Formula; Symmetry; Case; Functional; Remark; Result; observed
HgCd2S2Se; P3m1; In_Cd defect (next to 3 S and 1 Se), 25% In; DFT (PBE); -; "lattice constant a 4.320 Å; length of lattice vector c 10.54 Å; average distance from the dopant site to its 4 nearest neighbors 2.670 Å; per-atom volume change ΔV/V0 2.833 %"; -
Fe5PtNi4; Pmmm; -; DFT (PBE); -; "lattice constant a 2.581 Å; unit-cell parameter b 3.603 Å; length of lattice vector c 12.82 Å"; -
TiO2; Pnma; -; DFT (PBEsol); -; "lattice constant a 5.913 Å; unit-cell parameter b 3.719 Å; length of lattice vector c 9.031 Å"; -
Sn5SiGe6; P3m1; Sb_Sn defect (site 4 of 5), 6.67% Sb; DFT (PBEsol); -; "lattice constant a 4.280 Å; average distance from the dopant site to its 4 nearest neighbors 2.727 Å; per-atom volume change ΔV/V0 0.684 %"; -
NaCuO; I4/mmm; -; DFT (PBE); -; "lattice constant a 8.903 Å; length of lattice vector c 4.746 Å"; a = 8.861, c = 4.666 Å (diffraction)
Ga2NP; P3m1; O substituting for N (site 1 of 2), 1 in 8; r2SCAN meta-GGA; -; "lattice constant a 3.552 Å; length of lattice vector c 11.55 Å; average distance from the dopant site to its 4 nearest neighbors 2.153 Å; per-atom volume change ΔV/V0 1.179 %"; -
HfCo2; Fd-3m; -; DFT (PBEsol); -; lattice constant a 6.773 Å; a = 6.896 Å (C15, 298 K)
AuInSn; C2/m; -; DFT (PBE); -; "lattice constant a 13.58 Å; unit-cell parameter b 3.776 Å; length of lattice vector c 6.459 Å; ρ_calc 9.601 g/cc; mean nearest-neighbour distance 2.883 Å; β (conventional cell) 116.0 deg"; -
Y2ZnSe4 spinel; -; -; DFT (PBEsol); -; lattice constant a 11.34 Å; -
InAl4P3As2; Cm; C_P defect (next to 4 Al), 1 in 9; DFT (PBE); -; "lattice constant a 6.842 Å; unit-cell parameter b 3.954 Å; length of lattice vector c 16.54 Å; average distance from the dopant site to its 4 nearest neighbors 2.033 Å; per-atom volume change ΔV/V0 -3.501 %"; -
GeC; C2; Al_Ge defect (site 1 of 3), 1 in 15; DFT (PBE); -; "lattice constant a 4.200 Å; unit-cell parameter b 20.45 Å; length of lattice vector c 2.720 Å; average distance from the dopant site to its 2 nearest neighbors 1.978 Å; per-atom volume change ΔV/V0 -1.510 %"; -
NbW3; P4/mmm; -; DFT (PBEsol); -; "lattice constant a 4.498 Å; length of lattice vector c 3.175 Å"; -
HfZr2N3; P21/m; -; DFT (PBE); -; "lattice constant a 5.613 Å; unit-cell parameter b 3.233 Å; length of lattice vector c 7.930 Å; ρ_calc 9.300 g/cc; mean nearest-neighbour distance 2.265 Å; β (conventional cell) 90.04 deg"; -
MnCo7; R-3m; -; DFT (PBEsol); -; "lattice constant a 3.935 Å; length of lattice vector c 19.30 Å"; -
LaZnSbS; P4/nmm; -; r2SCAN meta-GGA; -; "lattice constant a 4.629 Å; length of lattice vector c 9.566 Å"; -
MnAuSb; F-43m; -; DFT (PBEsol); not the ground state; lattice constant a 6.340 Å; a = 6.373 Å (AgAsMg type, 298 K, stoichiometric, annealed 100 h at 500 C, slow cooled, X-ray diffraction)
MoSSe; Pm; Sb_Se defect (site 2 of 4), 1 in 8; PBE+D3(BJ); -; "lattice constant a 5.583 Å; unit-cell parameter b 3.225 Å; length of lattice vector c 12.37 Å; average distance from the dopant site to its 3 nearest neighbors 2.726 Å; per-atom volume change ΔV/V0 0.327 %"; -
Ru2PAs; Pmc21; -; DFT (PBE); -; "lattice constant a 3.208 Å; unit-cell parameter b 6.472 Å; length of lattice vector c 5.675 Å; ρ_calc 8.683 g/cc; mean nearest-neighbour distance 2.326 Å; shortest interatomic contact 2.258 Å"; -
Re2AlB2; Cmmm; -; DFT-LDA; -; "lattice constant a 3.023 Å; unit-cell parameter b 11.50 Å; length of lattice vector c 3.002 Å"; -
TiNiCd; P-62m; -; DFT (PBEsol); -; "lattice constant a 7.430 Å; length of lattice vector c 2.804 Å; ρ_calc 8.137 g/cc; mean nearest-neighbour distance 2.642 Å; average distance between Cd and its 12 nearest neighbours 2.779 Å"; -
chalcopyrite CuAlS2; -; Si_Al defect, 1 in 8; DFT (PBE); -; "lattice constant a 5.359 Å; length of lattice vector c 10.59 Å; average distance from the dopant site to its 4 nearest neighbors 2.333 Å; per-atom volume change ΔV/V0 0.534 %"; -
chalcopyrite AgGaS2; -; -; DFT (PBE); -; "lattice constant a 5.772 Å; length of lattice vector c 10.62 Å"; a = 5.755 Å
TaNbSb2; Imm2; Se_Sb defect (next to 4 Nb and 2 Ta), 25% Se; DFT (PBEsol); -; "lattice constant a 3.631 Å; unit-cell parameter b 3.646 Å; length of lattice vector c 12.02 Å; average distance from the dopant site to its 6 nearest neighbors 2.686 Å; per-atom volume change ΔV/V0 -3.810 %"; -
HfNb5N6; C2/m; -; DFT (PBE); -; "lattice constant a 16.24 Å; unit-cell parameter b 3.114 Å; length of lattice vector c 5.510 Å; ρ_calc 9.142 g/cc; mean nearest-neighbour distance 2.196 Å; β (conventional cell) 108.6 deg"; -